| Formula | Symmetry | Case | Method | Remark | Result | measured |
|---|---|---|---|---|---|---|
| Li2O3U | #12 | - | DFT (r2SCAN) | doubtful | calculated band gap E_g 0.00 eV | - |
| C10H4P2S2 | #14 | - | HSE06+D3(BJ) | - | calculated E_g (direct) 2.045 eV; hole effective mass (harmonic mean over directions) 1.329 m0 | - |
| GaPu | #166 | - | DFT (LDA) | not the ground state; doubtful: it relaxed to a cell whose proportions differ from the given one's by over 8% | density of electronic states g(E) within roughly 0.2 eV on either side of the Fermi level 1.912 states/eV per atom; mean magnitude of the group velocity on the Fermi surface 1.911 10⁵ m/s; spin polarization ratio near the Fermi energy -21.05 %; maximum site-projected spin moment 0.732 μ_B; total-energy difference E − E_I4/mmm 68.96 meV per atom | - |
| CaO10Si4Sr | #1 | - | WC | doubtful: it includes the strain energy of another functional's geometry | formation energy per atom -2.97 eV/atom | - |
| BiCZr6 | #148 | - | DFT (LDA) | - | formation energy per atom -0.36 eV/atom | - |
| Fe2MnNi2Pd | #99 | - | DFT (r2SCAN) | - | V/N 12.4 Å³ per atom | - |
| AgIn2LiSe4 | #39 | - | hybrid DFT (HSE06) | - | calculated band gap E_g 0.68 eV | - |
| CsRbAg2Br6 | P4/mmm | P4/mmm order with 33% unlike pairs | DFT-PBEsol | - | crystallographic density D_x 5.034 g/cc; mean NN distance 2.874 Å | - |
| CsMnO4Rb2 | #121 | at a pressure of 1.5 GPa | LAK | - | total magnetic moment per atom 0.25 μB per atom | - |
| KO2Sm | #166 | uniaxially strained by +2.25% along [11-20] | DFT-PBEsol | - | density of electronic states g(E) within roughly 0.2 eV on either side of the Fermi level 1.580 states/eV per atom; mean magnitude of the group velocity on the Fermi surface 0.517 10⁵ m/s; spin polarization ratio near the Fermi energy 100 %; maximum site-projected spin moment 5.034 μ_B; strain energy 3.459 meV per atom; axial stress under uniaxial loading (tensile positive) 3.024 GPa | - |
| NiPdIn2 | Pmm2 | - | DFT-PBEsol | - | V/N 16.1 Å³ per atom | - |
| tetragonal AgInSe2 | - | uniaxially strained by +2.4% along [001] | rSCAN | - | V/N 28.1 Å³ per atom | unstrained AgInSe2 (I-42d): volume 27.00 Å³/atom (diffraction) |